Mg2Zn3S2Te3 [R3m], -2% uniaxial strain along [1-100]
functional: DFT-HSE06
average strain perpendicular to the loading direction: 0.597 %

caesium hexafluorosilicate [Fm-3m], +2% biaxial strain parallel to (111)
functional: DFT-r2SCAN
V/N: 19.8 Å3/atom
expt.: unstrained Cs2SiF6 (Fm-3m): volume = 19.52 Å³/atom (diffraction)

Ni₁₂AlSb₃ [P4/mmm], at the lattice parameters of Ni₁₂AlAs₃
functional: DFT-r2SCAN
single-crystal elastic constant C33: 394.3 GPa
single-crystal elastic constant C44: 142.4 GPa
ν_VRH: 0.321
polycrystalline longitudinal sound velocity: 6.612 km/s
transverse wave speed cT in a polycrystalline solid: 3.397 km/s
Debye temperature from elastic constants: 507.6 K

K₇Au₅Sb₄O₁₆ [P2], at the lattice parameters of K₇Ag₅Sb₄O₁₆
functional: DFT-HSE06
theoretical band gap Eg: 2.08 eV

AgSnGaF₆ [P3], +0.75% biaxial strain parallel to (0001)
functional: rev-vdW-DF2
V/N: 13.9 Å3/atom

wurtzite cadmium(II) oxide, +1% uniaxial strain parallel to [11-20]
functional: DFT-HSE06
theoretical minimum direct band gap: 1.113 eV
expt.: unstrained CdO (Fm-3m): smallest direct gap = 2.28 eV

Mn4Co8ZnIn3 [Pm-3m], +1% biaxial strain in the (110) plane, other dimensions held
functional: DFT-PBEsol
electronic density of states near the Fermi level (within about 0.4 eV): 1.057 states/eV per atom
spin polarization around the Fermi energy: 19.64 %
largest on-site spin moment: 3.228 μB
strain energy per atom: 3.387 meV/atom
average in-plane normal stress (+ tensile, − compressive): 4.144 GPa

cadmium diarsenide [Pna2₁]
functional: LAK
theoretical minimum direct band gap: 1.484 eV

As₄Te₃S₃ [Cm]
functional: rev-vdW-DF2
a-axis length: 13.56 Å
b: 3.841 Å
cell length c: 9.671 Å
density: 5.164 g/cm3
average distance from each atom to its closest neighbor: 2.510 Å
conventional-cell β: 96.19 deg

VPt₃Zn₂ [P4/mmm]
functional: r²SCAN-L
electronic density of states near the Fermi level (within about 0.2 eV): 0.546 states/eV per atom

Co₃Ge [Cmcm], spin-restricted
functional: mBEEF
V/N: 10.7 Å3/atom

Sc₂Pd₃Ag [P4mm], -1% biaxial strain parallel to (001)
functional: DFT (LDA)
theoretical band gap Eg: 0.00 eV

MnGaAl3 [Imma], spins ferromagnetic
functional: DFT-PBEsol
a-axis length: 4.885 Å
b: 9.639 Å
cell length c: 6.441 Å
density: 4.503 g/cm3
average distance from each atom to its closest neighbor: 2.438 Å

AlAsO4 [C2221], -2% biaxial strain in the (001) plane
functional: GLLB-SC
conduction-band effective mass: 0.62 m₀

C₆H₄ClNO₂ [P1], pressure: 2 GPa
functional: DD-r²SCANH
theoretical minimum direct band gap: 5.699 eV

In₃AlAs₂Sb₂ [Pmm2]
functional: PET-MAD-S 1.6 (machine-learned potential)
compression modulus: 51 GPa

Ti₂W₅ [Fmmm]
functional: EAM (force field)
shear modulus (VRH average): 106.8 GPa
Hill-averaged Young's modulus: 276.2 GPa
ν_VRH: 0.293
polycrystalline longitudinal sound velocity: 4.979 km/s
transverse wave speed cT in a polycrystalline solid: 2.693 km/s
Debye temperature from elastic constants: 352.6 K

Mn₂Fe₂PdNi₃ [C2/m]
functional: DFT-r2SCAN
electronic density of states near the Fermi level (within about 0.4 eV): 0.626 states/eV per atom
largest on-site spin moment: 3.844 μB

WMoS₃Se, atomically thin sheet, uniaxial strain εyy = -2%, y in-plane and ⊥ shortest lattice vector
functional: DFT-r2SCAN
remark: doubtful
CBM depth below vacuum: 4.28 eV

ferrous selenate [Cmcm]
functional: r²SCAN+rVV10
remark: not the ground state
V/N: 11.3 Å3/atom

PdIrSi₂ [P4mm]
functional: DFT-PBEsol
E_f: -0.59 eV per atom

V₄CrMn [P4/mmm], +1.2% biaxial strain parallel to (100)
functional: DFT-HSE06
electronic density of states near the Fermi level (within about 0.2 eV): 0.526 states/eV per atom

Zr₃Pd₄In₂ [P-3m1], pressure: 9 GPa
functional: r²SCAN+SOC
electronic density of states near the Fermi level (within about 0.2 eV): 0.473 states/eV per atom

Y2CI2 [P-3m1]
functional: rev-vdW-DF2
shear modulus (VRH average): 22.30 GPa
Hill-averaged Young's modulus: 55.82 GPa
single-crystal elastic constant C11: 117.5 GPa
single-crystal elastic constant C12: 31.46 GPa
single-crystal elastic constant C13: 9.39 GPa

Sc₄FeZn₃ [P4/mmm]
functional: DFT (LDA)
remark: doubtful: it includes the strain energy of another functional's geometry
E_f: -0.36 eV per atom

Mg₂Ga [P-62c], pressure: 8 GPa
functional: DFT-r2SCAN
electronic density of states near the Fermi level (within about 0.4 eV): 0.287 states/eV per atom

NaNdTa₂O₆ [Fm-3m]
functional: DFT-PBEsol
electronic density of states near the Fermi level (within about 0.2 eV): 0.921 states/eV per atom
spin polarization around the Fermi energy: 80.32 %
largest on-site spin moment: 3.341 μB

CaZnSSe [R3m]
functional: DFT-r2SCAN
remark: doubtful: it includes the strain energy of another functional's geometry
E_f: -1.42 eV per atom

FeCo2PtN [P4/mmm], at 12 GPa
functional: DFT-HSE06
net spin moment: 1.38 μ_B/atom

ScTaPd₆ [Cmmm]
functional: optPBE-vdW
remark: doubtful: it includes the strain energy of another functional's geometry
E_f: -0.66 eV per atom

YLuN₂ [P-3m1], +2.4% biaxial strain parallel to (0001)
functional: DFT-r2SCAN
strain energy per atom: 18.96 meV/atom
average in-plane normal stress (+ tensile, − compressive): 9.183 GPa

Sr₂LaFe₃O₉ [P-3m1], +1% biaxial strain parallel to (0001)
functional: DFT-r2SCAN
net spin moment: 0.82 μ_B/atom